Simulation summary

[PBE] Mo2TiS3Se3, isolated sheet: DOS within ~0.2 eV of EF = 0.433 states/eV per atom
[r2SCAN] tetragonal Li3Ni4O4F3 (I4/mmm): magnetic moment per atom = 0.0 μ_B/atom
[SevenNet-0+D3(BJ) (machine-learned potential)] monoclinic SnSi3O8 (C2), at 10 GPa: average volume per atom = 11 Å³ per atom
[r2SCAN] beta-yttrium pyrosilicate (C2/m), -3% biaxial strain in the (100) plane: average volume per atom = 13 Å³ per atom [experimental value: unstrained Y2Si2O7 (C2/m): volume 12.92 Å³/atom (280 K, diffraction)]
[CHGNet 0.3.0 (machine-learned potential)] δ′-niobium mononitride (P63/mmc): average volume per atom = 11 Å³ per atom [experimental value: volume 10.55 Å³/atom (diffraction)]
[PBEsol] MgAl3 (Cmmm), -1.5% biaxial strain in the (001) plane: DOS within ~0.2 eV of EF = 0.378 states/eV per atom, ⟨σ∥⟩ (tension positive) = -2.034 GPa
[vdW-DF2] tetragonal Li2CuS2 (I-4): average volume per atom = 18 Å³ per atom
[PBE+D3(BJ)] trigonal In3GaSe4 (P3m1), -1% uniaxial strain along [1-100]: calculated minimum direct band gap = 0.385 eV
[rev-vdW-DF2] hexagonal ZrWSn2S4 (P-6m2), +1.5% biaxial strain in the (0001) plane: average volume per atom = 23 Å³ per atom
[PET-OMAD-S (machine-learned potential)] tetragonal ZrGa8 (I4/mmm): minimum optical phonon frequency ω_min at the Γ point (imaginary modes negative) = -29.17 cm⁻¹
[PBEsol] Li2AuGa (F-43m): crystal density = 8.055 g/cm^3, average nearest-neighbor distance = 2.658 Å, lattice parameter a = 6.139 Å, average distance from the Ga site to its 8 nearest neighbors = 2.658 Å [experimental value: a = 6.188 Å (diffraction)]
[SevenNet-0 (machine-learned potential)] ScZrCo4 (F-43m) (remark: without LO-TO splitting): top zone-centre optical mode = 294 cm⁻¹
[HSE06+D3(BJ)] monoclinic copper diphosphide (CuP2) (P21/c), +2.4% uniaxial strain along [010]: calculated energy gap = 1.5 eV [experimental value: unstrained CuP2 (P21/c): band gap 1.51 eV (optical absorption edge at room temperature)]
[PBEsol] Hf2ZrAl (Pmm2): lattice parameter a = 3.095 Å, lattice constant b = 4.961 Å, c = 5.293 Å, crystal density = 9.709 g/cm^3, average nearest-neighbor distance = 3.013 Å, shortest bond length from Zr to its first coordination sphere = 3.021 Å
[PBEsol] rhombohedral RuCo3GeSi3 (R3): DOS within ~0.2 eV of EF = 0.619 states/eV per atom, spin polarisation near the Fermi level = -39.12 %, largest local spin magnetic moment μ_spin = 0.279 μ_B
[PBE+U] Cu2VSiO5 (P21): average volume per atom = 11 Å³ per atom
[LDA] diamond-cubic Ge (Fd-3m), at 1.5 GPa: lattice parameter a = 5.581 Å, average nearest-neighbor distance = 2.417 Å, average distance from the Ge site to its 4 nearest neighbors = 2.417 Å [experimental value: Ge (Fd-3m) at ambient pressure: a = 5.66 Å]
[PBE] cubic cesium lithium chromate (CsLiCrO4) (F-43m): GH = 12.24 GPa, polycrystalline Young's modulus (Hill) = 32.75 GPa, C11 = 42.42 GPa, C12 = 29.38 GPa, C44 = 18.63 GPa
[PBE] β′-ZnAg (Pm-3m): C44 = 54.90 GPa, Poisson's ratio (Hill) = 0.386 [experimental value: C44 54.8 GPa (ultrasonic pulse-echo data of Matsuo 1980)]
[PBE] CeOTe (P3m1), -0.8% biaxial strain in the (11-20) plane: magnetic moment per atom = 0.0 μ_B/atom
[PBE] β-tin(IV) nitride, -1.5% uniaxial strain along [0001]: average volume per atom = 17 Å³ per atom
[PET-MAD-S 1.6 (machine-learned potential)] monoclinic Hf3Zr3N4O6 (Cm): average volume per atom = 14 Å³ per atom
[MACE-MPA-0 (machine-learned potential)] tetragonal NiAu2O4 (I41/a), -0.5% biaxial strain in the (001) plane (remark: doubtful: it relaxed to a cell whose proportions differ from the given one's by over 8%): average volume per atom = 12 Å³ per atom
[PBE+D3(BJ)] trigonal ZrSSe (P-3m1): K0 = 37 GPa
[PBEsol] orthorhombic In3Ga2AlAs6 (C222): GH = 32.60 GPa, polycrystalline Young's modulus (Hill) = 83.22 GPa, Poisson's ratio (Hill) = 0.277, empirical-model Hv = 4.922 GPa, polycrystalline longitudinal sound velocity = 4.484 km/s, aggregate shear-wave velocity VS = 2.492 km/s
[PBE] trigonal Zr3Si5C8 (P3m1), +1% uniaxial strain along [0001]: mean ε_trans = -0.208 %
[PBEsol] hexagonal Sc2GaN3 (P-6m2), P3m1 order with 33% unlike pairs: calculated energy gap = 0.9 eV
[PW91] rhombohedral RbLuSe2 (R-3m), +2.25% shear strain between [11-20] and [1-100]: energy difference ΔE with respect to the unstrained lattice = 1.239 meV atom⁻¹, τ = 0.605 GPa
[CHGNet 0.3.0+D3(BJ) (machine-learned potential)] W4S3Se5 (Cm), +1.5% biaxial strain in the (100) plane: average volume per atom = 19 Å³ per atom
[EAM (force field)] L12 Pd3Au (Pm-3m), +1% biaxial strain in the (110) plane (remark: without LO-TO splitting): top zone-centre optical mode = 189 cm⁻¹
[PET-OMat-S (machine-learned potential)] tetragonal Li2BaTa2O7 (I4/mmm), +0.75% uniaxial strain along [110]: average volume per atom = 12 Å³ per atom
[PBE] GaAlN2 (Cm), -2% biaxial strain in the (001) plane: lattice parameter a = 11.42 Å, lattice constant b = 3.110 Å, c = 7.614 Å, crystal density = 4.751 g/cm^3, average nearest-neighbor distance = 1.906 Å, shortest bond length from Ga to its first coordination sphere = 1.928 Å